{"compound": "Ba2SrHf3O9", "space_group": "Pmm2", "method": "r2SCAN meta-GGA", "remark": "doubtful", "volume [Å³/atom]": 14.4}
{"compound": "Al2InScS6", "space_group": "R3", "method": "DFT (PBEsol)", "volume [Å³/atom]": 19.1}
{"compound": "wurtzite GaAs", "space_group": "P6_3mc", "method": "MACE-MPA-0 (machine-learned potential)", "lowest optical phonon at the zone centre (negative if imaginary) [cm⁻¹]": 64.31}
{"compound": "HfGeZr2Se8", "space_group": "P-42m", "method": "SevenNet-l3i5 (machine-learned potential)", "elastic constant C44 [GPa]": 10.11}
{"compound": "4H diamond (C)", "method": "rSCAN", "computed band gap [eV]": 4.73, "observed": "C (diamond, Fd-3m): band gap 5.5 eV (300 K)"}
{"compound": "Mn3Ni2AgP3", "space_group": "Amm2", "system": "+1.6% biaxial strain in the (001) plane, other dimensions held", "method": "DFT (PBEsol)", "mean distance to the nearest neighbour [Å]": 2.275, "shortest distance from Ag to its first shell of neighbours [Å]": 2.417, "longest distance from Ag to its first shell of neighbours [Å]": 2.832}
{"compound": "Zn5MgO6", "space_group": "P31m", "system": "-2.25% biaxial strain parallel to (0001), zero out-of-plane strain", "method": "DFT (PBE)", "hole mass (harmonic mean over directions) [m_e]": 0.619, "energy relative to the unstrained cell [meV/atom]": 12.41, "mean in-plane stress, positive in tension [GPa]": -7.168}
{"compound": "Ga4Mn", "space_group": "Im-3m", "system": "+2.4% biaxial strain parallel to (001), zero out-of-plane strain", "method": "r2SCAN meta-GGA", "computed band gap [eV]": 0.00, "observed": "unstrained Ga4Mn (Im-3m): band gap 0 eV (a metal, no gap)"}
{"compound": "MgGeO2", "space_group": "C2/m", "method": "DFT (PBE)", "volume [Å³/atom]": 12.7}
{"compound": "VGeSi", "space_group": "I4mm", "method": "DFT-LDA", "remark": "doubtful: it includes the strain energy of another functional's geometry", "formation energy [eV/atom]": -0.31}
{"compound": "Ru2HfSrGe2", "space_group": "Pmn2_1", "system": "uniaxial strain ε = +2% along [010]", "method": "DFT (PBEsol)", "density of states within about 0.4 eV of the Fermi level [states/eV per atom]": 0.606}
{"compound": "BN", "space_group": "P-6m2", "system": "-3% uniaxial strain along [11-20]", "method": "GLLB-SC", "computed band gap [eV]": 7.15, "observed": "unstrained BN (P-6m2): optical gap 6.04 eV (deep-UV cryogenic micro-photoluminescence of the exciton)"}
{"compound": "PbGeO3", "space_group": "R32", "method": "DFT (PBE)", "formation energy [eV/atom]": -1.15}
{"compound": "trigonal Se", "space_group": "P3221", "system": "-0.5% biaxial strain in the (0001) plane", "method": "PBE+D3(BJ)", "energy relative to the unstrained cell [meV/atom]": 0.164, "mean in-plane stress, positive in tension [GPa]": -0.146}
{"compound": "fcc Ca", "space_group": "Fm-3m", "method": "PET-MAD-S 1.6 (machine-learned potential)", "volume [Å³/atom]": 43.1, "observed": "volume 43.93 Å³/atom (298 K, diffraction)"}
{"compound": "Ga4Te2SeS", "system": "sheet, +2% uniaxial strain along a shortest lattice vector, other dimensions held", "method": "HSE06@PBE", "remark": "doubtful", "ionization energy [eV]": 5.97}
{"compound": "Ru3NbZr2Si3", "space_group": "Amm2", "method": "DFT (PBE)", "density of states within about 0.2 eV of the Fermi level [states/eV per atom]": 0.605}
{"compound": "Y4Fe13B4", "space_group": "Cmmm", "method": "DFT (PBE)", "net magnetic moment [μB/atom]": 1.20}
{"compound": "B2 CoFe", "space_group": "Pm-3m", "method": "r2SCAN+rVV10", "volume [Å³/atom]": 11.3, "observed": "volume 11.66 Å³/atom (diffraction)"}
{"compound": "InBN2", "space_group": "P-6m2", "method": "rev-vdW-DF2", "lowest optical phonon at the zone centre (negative if imaginary) [cm⁻¹]": -283.2}
{"compound": "ordered In0.5Ga0.5", "space_group": "C2/m", "method": "DFT (PBE)", "volume [Å³/atom]": 23.6}
{"compound": "WGeSi", "space_group": "Pm", "method": "DFT (PBE)", "shortest distance from Ge to its first shell of neighbours [Å]": 2.633, "longest distance from Ge to its first shell of neighbours [Å]": 2.742}
{"compound": "AlAuAsCl", "space_group": "R3m", "method": "DFT (PBE)", "computed smallest direct gap [eV]": 0.897}
{"compound": "CaB2VO6", "space_group": "P-1", "method": "PBE+U", "volume [Å³/atom]": 10.7}
{"compound": "iridarsenite (IrAs2)", "method": "r2SCAN meta-GGA", "volume [Å³/atom]": 17.7, "observed": "volume 17.34 Å³/atom (diffraction)"}
{"compound": "Al3Cu3Ni2", "space_group": "P4mm", "method": "DFT (PBEsol)", "lattice constant a [Å]": 3.059, "lattice constant c [Å]": 10.47, "density [g/cm³]": 6.594, "mean distance to the nearest neighbour [Å]": 2.464, "shortest distance from Al to its first shell of neighbours [Å]": 2.407, "longest distance from Al to its first shell of neighbours [Å]": 3.059}
{"compound": "Ni2FeBe", "space_group": "P4/mmm", "system": "+2.25% (001) biaxial strain", "method": "DFT-LDA", "density of states within about 0.2 eV of the Fermi level [states/eV per atom]": 0.605, "spin polarisation near the Fermi level [%]": -25.35, "largest spin moment on one atom [μB]": 2.515}
{"compound": "Sn2ZnMgO6", "space_group": "R3", "system": "+0.75% (0001) biaxial strain", "method": "DFT (PBEsol)", "strain normal to the (0001) plane [%]": -0.605}
{"compound": "ordered Ge0.25Si0.75", "space_group": "R3m", "system": "+1.5% (0001) biaxial strain", "method": "revPBE", "computed smallest direct gap [eV]": 0.756}
{"compound": "TiSiC2", "space_group": "P63mc", "system": "-4.5% uniaxial strain along [1-100]", "method": "PW91", "computed band gap [eV]": 0.78}
{"compound": "Pd9Pt2Mn", "space_group": "P-3m1", "method": "DFT (PBEsol)", "density [g/cm³]": 13.35, "mean distance to the nearest neighbour [Å]": 2.722, "lattice constant a [Å]": 5.478, "lattice constant c [Å]": 6.713, "mean distance from the Pd site to its 12 nearest neighbours [Å]": 2.740}
{"compound": "antiperovskite PbCa3O", "space_group": "Pm-3m", "system": "2 GPa", "method": "DFT (PBEsol)", "remark": "without LO-TO splitting", "highest zone-center phonon frequency [cm-1]": 310}